First-principles data

| Compound | Space group | System | Functional | Remark | Result | experimental value |
|---|---|---|---|---|---|---|
| Hf6BSnSi | P-6 | - | BLYP | - | cell volume per atom 19.8 A^3/atom | - |
| Ag2AlCo | P3m1 | -0.75% uniaxial strain along [11-20] | EAM (force field) | - | energy relative to the unstrained structure 0.357 meV atom⁻¹; longitudinal stress in uniaxial tension (+) or compression (−) -0.989 GPa | - |
| BiIn6Sb5 | P-4m2 | - | r2SCAN meta-GGA | - | cell volume per atom 35.8 A^3/atom | - |
| NiAs-type CrSb | - | at 2.5 GPa | DFT-LDA | - | D(E) averaged from about 0.2 eV below to about 0.2 eV above E_F 0.698 states/eV per atom; spin polarization P close to the Fermi level 22.98 %; max. atomic spin moment m_s 2.204 Bohr magnetons | CrSb (P63/mmc) at ambient pressure: ordered moment 2.84 μB (for Cr, 290 K) |
| SnSiGe2 | I-42d | - | DFT (PBE) | - | cell volume per atom 25.7 A^3/atom | - |
| TiSiC2 | P63mc | - | PET-MAD-S 1.6 (machine-learned potential) | - | cell volume per atom 11.7 A^3/atom | - |
| Ag2Cu3NiSn2 | Pm | - | PET-OMat-S (machine-learned potential) | - | polycrystalline shear modulus in the Voigt-Reuss-Hill approximation 28.47 GPa; Hill-averaged Young's modulus 77.71 GPa | - |
| ordered Ga0.5Al0.5P | P3m1 | +1.5% uniaxial strain along [11-20] | PET-OMat-S (machine-learned potential) | - | energy relative to the unstrained structure 1.786 meV atom⁻¹; longitudinal stress in uniaxial tension (+) or compression (−) 1.821 GPa | - |
| ordered Si0.5Ge0.5 | Pmma | - | GFN1-xTB (tight binding) | - | cell volume per atom 23.1 A^3/atom | - |
| SnSSe | Cm | +1.6% biaxial strain in the (001) plane | PBE+D3(BJ) | - | cell volume per atom 24.4 A^3/atom | - |
| Au3Cu2Pd2Si3 | P2/m | -1.6% uniaxial strain along [010] | DFT (PBEsol) | - | cell volume per atom 15.1 A^3/atom | - |
| ordered MoSe1.75S0.25 | - | two-dimensional crystal, +1% biaxial strain in its plane | Stillinger-Weber (force field) | - | energy relative to the unstrained structure 2.517 meV atom⁻¹; mean in-plane 2D stress (positive = tensile) 1.267 N/m | - |
| κ-AlCFe3 | - | -0.75% biaxial strain in the (110) plane | DFT (PBEsol) | - | spin polarization P close to the Fermi level -39.67 %; energy relative to the unstrained structure 1.614 meV atom⁻¹ | - |
| C54-Si2Ti | - | - | RPBE | - | calculated bandgap energy 0.00 eV | band gap 0 eV (a metal, no gap) |
| HfMoSi | Pnma | +3.38% shear strain between [100] and [010] | DFT (PBEsol) | - | mean nearest-neighbour (NN) spacing 2.549 Å; shortest Si–neighbor distance in the first coordination shell 2.486 Å; longest Si–neighbour distance in the first coordination sphere 2.879 Å | - |
| GeMgO6SiZn | R3 | - | DFT (PBE) | - | calculated bandgap energy 3.40 eV | - |
| Mo2NbO8Ta | Cmm2 | -3% biaxial strain in the (001) plane | DFT-LDA | - | longest O–neighbour distance in the first coordination sphere 2.115 Å; out-of-plane strain normal to (001) 4.133 % | - |
| Ba3HfZr2O9 | Cmmm | - | DFT (PBEsol) | - | m_e* 0.47 m0 | - |
| CdSSeZn | P3m1 | -2.25% biaxial strain in the (0001) plane | PET-OMat-S (machine-learned potential) | - | lowest zone-center optical phonon frequency (negative if imaginary) 44.91 cm-1 | - |
| ordered TiGa0.5Al0.5 | Cmmm | -0.75% uniaxial strain along [010] | DFT (PBE) | - | D(E) averaged from about 0.2 eV below to about 0.2 eV above E_F 0.858 states/eV per atom; ⟨v_F⟩ 3.216 10⁵ m/s; energy relative to the unstrained structure 0.429 meV atom⁻¹; longitudinal stress in uniaxial tension (+) or compression (−) -0.865 GPa | - |
| HgSO4 | F-43m | at 8 GPa | DFT (PBEsol) | - | m_e* 0.48 m0 | - |
| Nb2CGe MAX phase | P63/mmc | - | rSCAN | - | cell volume per atom 14.5 A^3/atom | - |
| W2HfSnTe8 | C2/m | - | DFT-LDA | doubtful: it includes the strain energy of another functional's geometry | formation energy per atom -0.14 eV/atom | - |
| HfSi4TaTi2 | Pmmm | at 16 GPa | DFT (PBEsol) | - | cell volume per atom 13.9 A^3/atom | - |
| rock-salt LaS | Fm-3m | - | DFT (PBE) | - | cell volume per atom 25.4 A^3/atom | volume 25.08 Å³/atom (diffraction) |
| In3Ru | P4_2/mnm | +3% uniaxial strain along [110] | HSE06@PBE | doubtful: the step to a band edge, which was taken from another method's bands, may not hold here | calculated bandgap energy 0.40 eV | - |
| ordered PtGe0.5Si0.5 | Pmc2_1 | - | DFT-LDA | - | D(E) averaged from about 0.2 eV below to about 0.2 eV above E_F 0.234 states/eV per atom | - |
| rhombohedral Ni3Se2 | R32 | -0.5% biaxial strain in the (0001) plane | DFT (PBEsol) | - | D(E) averaged from about 0.2 eV below to about 0.2 eV above E_F 0.402 states/eV per atom; energy relative to the unstrained structure 0.707 meV atom⁻¹; average in-plane stress (tensile positive) -1.410 GPa | - |
| N2NbV | P-6 | - | DFT (PBEsol) | - | a-axis lattice constant 4.908 Å; lattice parameter c 5.493 Å; density 7.471 g/cm^3; mean nearest-neighbour (NN) spacing 2.109 Å | - |
| GaN3Sc2 | Cm | on the lattice of In2GaN3 | DFT (PBE) | - | hole eff. mass (directional harmonic avg.) 1.527 m0 | - |
| MgMn3S4 | P-4m2 | - | DFT (PBE) | - | net spin moment 0.00 μ_B/atom | - |
| OZn | F-43m | -3% biaxial strain in the (110) plane | WC | - | lowest zone-center optical phonon frequency (negative if imaginary) 394.7 cm-1 | - |